Calculated properties

PBEsol predicts that a (11$\bar{2}$0)-oriented AsGa$_3$PSb surface [P3m1] (6.1 Å thick film) has an avg. NN distance r$_{NN}$ of 2.431 angstrom, a height difference between the highest and lowest nuclei in the film of 4.947 angstrom and a min. internuclear distance of 2.323 angstrom.
vdW-DF gives a neutral missing tungsten atom in S$_4$WZr [P$\bar{6}$m2] (24-atom host supercell) (remark: doubtful) a N(E) within ~0.4 eV of E$_F$ of 0.493 states/eV per atom.
PBEsol predicts that a (11$\bar{2}$0)-oriented CuInSSe surface [P3m1] (8.0 Å thick film) has an avg. NN distance r$_{NN}$ of 2.375 angstrom, a height difference between the highest and lowest nuclei in the film of 6.880 angstrom and a min. internuclear distance of 2.335 angstrom.
EAM (force field) gives Al$_3$CuTi$_2$ [Cm] a bulk modulus K of 76 GPa.
PBE predicts that a (11$\bar{2}$0)-oriented In$_2$P$_2$Sr surface [P6$_3$/mmc] (8.2 Å thick film) has a theoretical direct band gap of 0.646 eV.
PBE gives a mercury atom occupying an aluminum lattice site (site 1 of 2) in AlGa$_2$Sb$_3$ [P3m1] (1-in-6 replacement) a ΔE$_{sub}$ of 0.9 eV.
vdW-DF-C09 predicts that WVS2Se2 [P3m1] (remark: doubtful: it includes the strain energy of another functional's geometry) has an E$_f$ of -0.9 eV per atom.
PBE+D3 gives a (11$\bar{2}$0)-oriented CdHgSSe surface [R3m] (6.4 Å thick film) an E$_{vac}$ − E$_{VBM}$ of 5.6 eV.
SevenNet-l3i5 (machine-learned potential) predicts that a neutral missing hafnium atom in C$_3$Hf$_2$Ta [I4/mmm] (30-atom supercell, referenced to the pure elements) has an E$_{form}$ of 7.0 eV.
MACE-MPA-0 (machine-learned potential) predicts that a (100)-oriented BaHf$_2$O$_6$Sr surface [I$\bar{4}$2m] (8.7 Å thick film) has a γ$_{surf}$ of 1.2 J/m^2.
PBEsol predicts that CdSe$_3$Te$_3$Zn$_5$ [P31m] has a hole effective mass (harmonic mean over directions) of 0.202 m_e, a shear modulus (VRH average) of 23.06 GPa, an E$_{VRH}$ of 60.63 GPa, a highest Γ-point phonon frequency of the simulation cell of 210.5 cm-1 and a ΔE$_{mix}$ vs. P3m1 Cd$_2$SeTe and P3m1 Zn$_2$SeTe of -9.178 meV atom⁻¹.
vdW-DF-C09 predicts that the (111) surface of cuprite-type Ag2O [Pn-3m] (5.4 Å film) has a conduction band minimum below the vacuum level of 4.5 eV.
PBE+D3(BJ) predicts that a sheet of Mo4ReS10 [Cm] (2 layers) has a WF of 4.2 eV.
PBE predicts that the (010) surface of CaV2O6 [C2/m] (7.3 Å film) has a γ$_{surf}$ of 0.4 J/m^2.
As measured, HfO4Ti (orthorhombic alpha-PbO2 type, disordered, Pbcn) has a formation enthalpy of -2034 kJ/mol (powder, 298 K, oxide-melt solution calorimetry with tabulated oxide enthalpies). PBE predicts that HfO$_4$Ti [I$\bar{4}$m2] has an E$_f$ of -3.3 eV per atom.
HSE06 gives a neutral missing bismuth atom in R-phase BiFeO$_3$ (40-atom host supercell) a theoretical largest spacing between adjacent energy levels near the Fermi level of 1.186 eV, a theoretical highest occupied to lowest unoccupied eigenvalue gap of 0.068 eV, a M$_{tot}$ per cell of 1 Bohr magnetons and a max. atomic spin moment m$_s$ of 3.928 Bohr magnetons.
vdW-DF2 gives a neutral missing calcium atom in CaCuO$_2$ [P4/mmm] (32-atom host supercell) a N(E) within ~0.4 eV of E$_F$ of 0.312 states/eV per atom.
PBE predicts that MnAuIn4 [I422] has a volume per atom of 22 Å^3/atom.
HSE06@PBE predicts that a (010)-oriented C$_2$Ca-II surface [C2/c] (6.1 Å thick film) has a theoretical VBM–CBM gap of 3.2 eV.
revPBE+D3(BJ) predicts that a neutral missing zinc atom in Mg$_5$O$_6$Zn [Amm2] (48-atom host supercell) (remark: doubtful: the moment doesn't fit the electron count, so bands are partly filled on this k-mesh) has a M$_{tot}$ per cell of 1.049 Bohr magnetons and a max. atomic spin moment m$_s$ of 0.163 Bohr magnetons.
PBEsol gives AlGa$_3$S$_2$SeTe [P1] an electron effective mass of 0.35 m_e.
PBE predicts that AgCuIn$_2$S$_4$ [Ama2] (remark: doubtful: it includes the strain energy of another functional's geometry) has a ΔE$_{mix}$ vs. Ama2 AgInS$_2$ and Ama2 CuInS$_2$ of 12.01 meV atom⁻¹.
r2SCAN predicts that Ge$_3$N$_8$Sn$_3$ [Imm2] has a theoretical largest spacing between adjacent energy levels near the Fermi level of 0.895 eV and a theoretical highest occupied to lowest unoccupied eigenvalue gap of 0.895 eV.
r2SCAN+rVV10 gives a nitrogen atom occupying an oxygen lattice site in cuprite Cu$_2$O (1-in-8 replacement) (remark: doubtful: it includes the strain energy of another functional's geometry) a ΔE$_{sub}$ of 2.6 eV.
PBE+D3(BJ) gives a neutral missing magnesium atom in Mg$_3$O$_4$Zn [Pm$\bar{3}$m] (32-atom host supercell) (remark: doubtful: the moment doesn't fit the electron count, so bands are partly filled on this k-mesh) a theoretical largest spacing between adjacent energy levels near the Fermi level of 2.539 eV and a theoretical highest occupied to lowest unoccupied eigenvalue gap of 0.000 eV.
PBEsol predicts that a (100)-oriented NiSnTe$_4$Tl$_2$ surface [I$\bar{4}$2m] (12.5 Å thick film) has a N(E) within ~0.2 eV of E$_F$ of 0.791 states/eV per atom and a max. atomic spin moment m$_s$ of 0.705 Bohr magnetons.
HSE06@PBE gives the (010) facet of diaspore (AlHO$_2$) (5.7 Å thick film) a theoretical direct band gap of 6.215 eV.
LDA gives a (001)-oriented Ag$_2$BaSe$_4$Ti surface [I222] (4.2 Å thick film) a conduction band minimum below the vacuum level of 4.3 eV.
PBE+D3(BJ) gives an ultrathin sheet of HfS$_2$ [P6$_3$mc] (1L) an energy of cleavage of 0.4 J/m^2.
PBE+D3(BJ) predicts that an ultrathin sheet of C$_2$PTa [P3m1] (2 layers thick) has a N(E) within ~0.2 eV of E$_F$ of 0.263 states/eV per atom.
When Se (P3121) is measured, the bulk modulus is 8.3 GPa (298 K). PBEsol predicts that Se [Pm$\bar{3}$m] has a bulk modulus K of 81 GPa.
SevenNet-0 (machine-learned potential) predicts that TaNbAl6 [C2/m] has a shear modulus (VRH average) of 27.03 GPa and an E$_{VRH}$ of 75.76 GPa.